- Li4Np3Se8 [R-3m, No. 166]: r2SCAN+rVV10 electron DOS mass mde 17 m_e, CB effective density of states at 300 K 1.8e+21 cm^-3, ΔE to next CB (same spin) 0.00 eV, hole eff. mass 1.7 m_e, hole density-of-states effective mass 2.1 m_e, valence-band effective DOS at 300 K 7.8e+19 cm^-3
- C14 Laves phase HoTc2: r²SCAN bulk modulus B0 180 GPa
- NbPtSi [Pnma, No. 62]: r²SCAN stiffness coefficient c44 95.5 GPa, stiffness coefficient c55 93.3 GPa, stiffness coefficient c66 103 GPa
- W2RhPt5 [Amm2, No. 38]: r²SCAN density of electronic states at εF 0.34 per eV per atom
- Fe7SnN2 [P4/mmm]: r²SCAN plasma frequency ωp 2.33 eV, rms band velocity at the Fermi level 2.30 ×10⁵ m/s, bulk resistivity × electron mean free path 23.3 ×10⁻¹⁶ Ω m², minimum plasma frequency 1.77 eV, highest plasma frequency ωp in any direction 2.56 eV, best-axis ρλ 19.6 ×10⁻¹⁶ Ω m²
- La2Pd4GeSi3 [P-4m2, No. 115]: r²SCAN average net Bader charge per La atom 1.60 e, average net Bader charge per Pd atom -0.90 e, average net Bader charge per Ge atom -0.01 e, average net Bader charge per Si atom 0.14 e
- Ce2Te7O17Br2 [P2/c, No. 13]: r²SCAN computed minimum direct band gap 1.27 eV, computed fundamental gap including spin–orbit effects 1.11 eV
- AcTiO3Cl [C2/m, No. 12]: r²SCAN ΔE_hull 37 meV atom⁻¹, E_coh per atom 6.39 eV/atom, crystal density 5.62 g/cm^3, ΔEf with SOC -3.387 eV/atom
- Ni2Pd13 [P-1, No. 2]: r²SCAN logarithmic volume derivative of the magnetic moment 0.15, bulk modulus under hydrostatic loading 180 GPa
- BaAg2Te2 [I4/mmm, No. 139]: r2SCAN+rVV10 electron DOS mass mde 0.74 m_e, CB effective density of states at 300 K 1.6e+19 cm^-3, CB1–CB2 separation 0.52 eV, hole eff. mass 0.75 m_e, hole density-of-states effective mass 4.2 m_e, valence-band effective DOS at 300 K 2.2e+20 cm^-3
- AgGa5S8 [P-42m, No. 111]: r²SCAN bulk/shear modulus ratio 1.92, longitudinal speed of sound 4.41 km/s, transverse acoustic velocity 2.44 km/s, average sound velocity 2.72 km/s, ΘD 290 K, minimum lattice contribution to the thermal conductivity 0.66 W/mK
- Na4Pm3SmS8 [R-3m]: r²SCAN basal-plane hole effective mass 1.8 m_e, hole effective mass along the c axis 1.0 m_e
- β-Zr2O(PO4)2: r2SCAN with spin–orbit coupling valence-band spin splitting 0.00 meV, spin-splitting coefficient αVB 0.00 eV Å, conduction-band spin splitting 0.00 meV, spin-splitting strength α in the conduction band 0.00 eV Å
- VCrGaC [P-3m1, No. 164]: r²SCAN V 3d partial density of states at the Fermi level per eV per V atom 0.98, Cr 3d partial density of states at the Fermi level per eV per Cr atom 0.77, Ga 4s partial density of states at the Fermi level per eV per Ga atom 0.013, Ga 4p partial density of states at the Fermi level per eV per Ga atom 0.13, C 2p partial density of states at the Fermi level per eV per C atom 0.090
- BaReCl6 [R-3, No. 148]: r2SCAN+rVV10 electron DOS mass mde 4.8 m_e, CB effective density of states at 300 K 2.6e+20 cm^-3, ΔE to next CB (same spin) 0.00 eV, hole eff. mass 4.4 m_e, hole density-of-states effective mass 4.4 m_e, valence-band effective DOS at 300 K 2.3e+20 cm^-3
- K2CuAs [Cmcm]: r2SCAN+rVV10 stiffness coefficient c44 26.3 GPa, stiffness coefficient c55 8.9 GPa, stiffness coefficient c66 4.7 GPa
- Ba2PdCu3Ge4 [P-4m2, No. 115]: r²SCAN interband contribution to ε2 at 3 eV 8.9, interband contribution to ε2 at 5 eV 7.0
- MnNi6Sb [P-6m2, No. 187]: r²SCAN volume 12.0 Å³ per atom
- Ba3As4P [Pnma, No. 62]: r2SCAN+rVV10 density of electronic states at εF 0.10 per eV per atom
- Sc3Ir2Cu [P4/mmm, No. 123]: r²SCAN density of states at the Fermi energy including spin-orbit interaction 0.40 per eV per atom, E_coh (SOC) 5.62 eV/atom
- SrPd6Bi4 [P-6m2, No. 187]: r²SCAN density of states at the Fermi energy including spin-orbit interaction 0.49 per eV per atom
- ScZrAg6 [C2/m]: r²SCAN width of the hyperbolic frequency range 0.00 eV, average interband dielectric loss factor ε″ over the 800–2500 nm band 36
- MgGaF5 [Immm, No. 71]: r2SCAN shifted to the HSE06 gap a-axis refractive index at 589 nm 1.40, refractive index along the b axis at 589 nm 1.40, real part of the refractive index for E ∥ c at 589 nm 1.39
- GdInO3 [Pnma, No. 62]: r²SCAN Neel temperature 3.0 K, magnetic transition temperature (MFA) 4.1 K, paramagnetic Curie–Weiss temperature -3.4 K, magnon energy bandwidth 0.32 meV, highest magnon speed 0.11 km/s [experimental value: GdInO3 (P63cm): Néel temperature = 2.1 K (roughly, from the magnetisation), Curie-Weiss temperature = -7.41 K (from a Curie–Weiss fit, on a powder)]